compound; symmetry; case; method; remark; result; measured
Cs2RbTaO8; I-42m; -; DFT (LDA); -; K0 40 GPa; -
cubic Rb₂Se; -; -; DFT-PBE; -; V/N 45 Å^3/atom; volume 42.97 Å³/atom (diffraction)
ordered W₀.₅Mo₀.₅; Cmmm, orthorhombic; (010)-plane biaxial strain: +1.5%, cell clamped out of plane; DFT-PBE; -; "average nearest-neighbor distance 2.760 Å; shortest W–X distance (X in the first shell) 2.760 Å; d_max from W to its first coordination shell 2.787 Å"; -
TiGeO4; F-43m; on the lattice of SiGeO4; DFT-PBEsol; doubtful; orientationally averaged effective hole mass (harmonic average) 2.304 m₀; -
cubic Ca₃PCl₃; -; +1.2% shear, axes [110] and [001]; revTPSS; -; "strain energy per atom 0.251 meV per atom; σ_shear 0.255 GPa"; -
Co2 Mo2 Si3 Ti1; Cmcm, orthorhombic; at a pressure of 4 GPa; DFT-PBEsol; -; V/N 13 Å^3/atom; -
Mo1 Ni2; P6₃/mmc, hexagonal; -; DFT-PBE; -; V/N 12 Å^3/atom; -
Ag4 Cu3 In3; Amm2, orthorhombic; -; DFT-PBEsol; -; DOS within ~0.2 eV of EF 0.277 states/eV per atom; -
ordered PbZr₀.₅Ti₀.₅O₃; P4mm, tetragonal; -; DFT (LDA); -; formation energy from the elements -2.6 eV atom⁻¹; -
ordered Ge₀.₅Si₀.₅C; P6̄m2, hexagonal; -; GW (G0W0 from PBEsol); -; calculated min. direct gap 2.237 eV; -
GeSiO4; P21; -3% uniaxial strain along [100]; rigid-ion Morse (force field); -; V/N 17 Å^3/atom; -
Mo6CoIr; Pm-3; +0.75% biaxial strain in the (111) plane; PW91; -; "DOS within ~0.2 eV of EF 1.257 states/eV per atom; spin polarization near the Fermi level -10.79 %; maximum spin magnetic moment on a single atom 1.151 μB"; -
ordered Mg₀.₅Hg₀.₅Se₀.₅Te₀.₅; P3m1, trigonal; -; SevenNet-0 (machine-learned potential); -; lowest zone-centre optic mode frequency (negative when imaginary) 33.99 cm^-1; -
BaCa2Sn3O9; P4/mmm; -; DFT-PBE; -; CBM effective mass 0.19 m₀; -
Co8 Nb2 Ta1 Ti1; R3m, rhombohedral; -3% isotropic strain within the (0001) plane; DFT-r2SCAN; -; V/N 12 Å^3/atom; -
Co1 Pt1 Si2; Pmn2₁, orthorhombic; -; PW91; -; DOS within ~0.2 eV of EF 0.216 states/eV per atom; -
ordered AlSb₀.₇₅P₀.₂₅; P4̄3m, cubic; in the unit cell of Al₄As₃P; DFT-PBEsol; -; calculated bandgap energy 0.4 eV; -
ordered PdTe₀.₅Se₁.₅; P2₁, monoclinic; under uniaxial strain of +1% in the [001] direction, other dimensions fixed; DFT-PBEsol; -; "average nearest-neighbor distance 2.562 Å; shortest Se–X distance (X in the first shell) 2.522 Å; d_max from Se to its first coordination shell 2.670 Å"; -
Hf1 O7 Si1 Y2; Cm, monoclinic; -; r²SCAN+rVV10; -; CBM effective mass 0.49 m₀; -
Pb2TiSnO6; P4/mmm; -; DFT-r2SCAN; -; calculated bandgap energy 2.2 eV; -
Zr2TiSiO8; I-4m2; -; DFT-PBE; -; orientationally averaged effective hole mass (harmonic average) 4.275 m₀; -
KLi2AuO2; I4mm; -; DFT-PBE; without LO-TO splitting; maximum zone-center phonon frequency (no LO-TO splitting) 579 cm^-1; -
Cr3 Hf1 N4; Pm3̄m, cubic; -; DFT-PBEsol; not the ground state; lowest zone-centre optic mode frequency (negative when imaginary) 132.6 cm^-1; -
Cu4 Nb1 Ti1; Amm2, orthorhombic; -; DFT-r2SCAN; -; "cell parameter a 4.369 Å; lattice parameter b 8.164 Å; cell parameter along the c axis 4.535 Å; density ρ 8.110 g/cm³; average nearest-neighbor distance 2.571 Å; shortest Cu–X distance (X in the first shell) 2.549 Å"; -